DFT results

Crystal & Space group & System & expt. & Method & Result \\
\hline
cesium iron antimonide (CsFe₂Sb₂) & I4/mmm & - & a = 4.074, c = 14.838 Å (diffraction) & DFT (PBEsol) & ρ_calc 6.748 g/cc; avg. NN distance rNN 2.768 Å; a-axis lattice constant 3.595 Å; c-axis length 18.59 Å; average distance from the Sb site to its 4 nearest neighbors 2.581 Å \\
B3 MgTe & - & - & a = 6.42 Å (zincblende); MgTe (wurtzite, P63mc): density = 3.85 g/cm³ & HSE06+D3 & ρ_calc 3.813 g/cc; avg. NN distance rNN 2.780 Å; a-axis lattice constant 6.420 Å; shortest Mg–X distance (X any atom) 2.780 Å \\
Pd-Co-Sn compound Pd₄Co₃Sn₂ & C2/m & - & - & DFT (PBEsol) & ρ_calc 10.80 g/cc; avg. NN distance rNN 2.599 Å; a-axis lattice constant 8.438 Å; b 3.942 Å; c-axis length 8.115 Å; β (conventional cell) 107.0 degrees \\
tin zinc antimonide (Sn₂ZnSb₂) & P3m1 & - & - & DFT (PBEsol) & ρ_calc 6.759 g/cc; avg. NN distance rNN 2.939 Å; a-axis lattice constant 4.269 Å; c-axis length 8.502 Å; average Sn-site bond length (first coordination sphere) 3.053 Å \\
NbTa2W8 & C2/m & - & - & r2SCAN meta-GGA & ρ_calc 17.76 g/cc; avg. NN distance rNN 2.753 Å; a-axis lattice constant 16.32 Å; b 3.192 Å; c-axis length 7.167 Å; β (conventional cell) 105.3 degrees \\
erbium tin oxide (ErSnO) & P4/nmm & - & - & DFT (PBEsol) & ρ_calc 8.425 g/cc; avg. NN distance rNN 2.488 Å; a-axis lattice constant 3.929 Å; c-axis length 7.712 Å; average distance from the Er site to its 4 nearest neighbors 2.215 Å \\
Fe7GaN2 & P4/mmm & - & - & DFT (PBEsol) & ρ_calc 8.022 g/cc; avg. NN distance rNN 1.998 Å; a-axis lattice constant 3.698 Å; c-axis length 7.396 Å; average distance from the Ga site to its 12 nearest neighbors 2.599 Å \\
mercury lead tin sulfide (Hg₂Pb₃SnS₆) & P3m1 & - & - & DFT (PBEsol) & ρ_calc 7.876 g/cc; avg. NN distance rNN 2.842 Å; a-axis lattice constant 4.062 Å; c-axis length 19.68 Å; average distance from the Hg site to its 6 nearest neighbors 2.782 Å \\
cubic perovskite YRh₃B & - & - & a = 4.165 Å (300 K, powder X-ray diffraction) & r2SCAN meta-GGA & ρ_calc 9.318 g/cc; avg. NN distance rNN 2.261 Å; a-axis lattice constant 4.175 Å; average distance from the Y site to its 12 nearest neighbors 2.952 Å \\
ZrSnPt2Se8 & Pm & - & - & r2SCAN+rVV10 & ρ_calc 7.105 g/cc; avg. NN distance rNN 2.568 Å \\
zirconium niobium gallium carbide (Zr₃NbGa₂C₂) & P3̄m1 & P3̄m1 atomic arrangement with 0% mixed pairs & - & r2SCAN meta-GGA & ρ_calc 6.731 g/cc; avg. NN distance rNN 2.433 Å; a-axis lattice constant 3.287 Å; c-axis length 27.94 Å \\
Au₂CdSiS₄ & Pmn2₁ & - & - & r2SCAN meta-GGA & ρ_calc 6.069 g/cc; avg. NN distance rNN 2.239 Å; a-axis lattice constant 7.778 Å; b 7.123 Å; c-axis length 6.546 Å; average distance from the Si site to its 4 nearest neighbors 2.147 Å \\
Ge₂STe & I4̄2d & - & - & r2SCAN meta-GGA & ρ_calc 4.914 g/cc; avg. NN distance rNN 2.642 Å; a-axis lattice constant 7.132 Å; c-axis length 8.103 Å; average distance from the Ge site to its 4 nearest neighbors 2.724 Å \\
scandium aluminum antimonide (Sc₂AlSb) & Cmcm & - & - & r2SCAN meta-GGA & ρ_calc 4.191 g/cc; avg. NN distance rNN 2.816 Å; a-axis lattice constant 4.195 Å; b 22.11 Å; c-axis length 4.077 Å; average distance from the Al site to its 9 nearest neighbors 2.916 Å \\
ZnSnSi₂O₆ & R3̄ & - & - & r2SCAN+rVV10 & ρ_calc 4.508 g/cc; avg. NN distance rNN 1.828 Å; a-axis lattice constant 4.745 Å; c-axis length 38.11 Å; average distance from the Zn site to its 3 nearest neighbors 1.881 Å \\
Mn-Cu-Zn compound MnCu₃Zn₄ & P4/mmm & - & - & DFT (PBEsol) & ρ_calc 8.463 g/cc; avg. NN distance rNN 2.556 Å; a-axis lattice constant 2.699 Å; c-axis length 13.65 Å; average distance from the Cu site to its 12 nearest neighbors 2.601 Å \\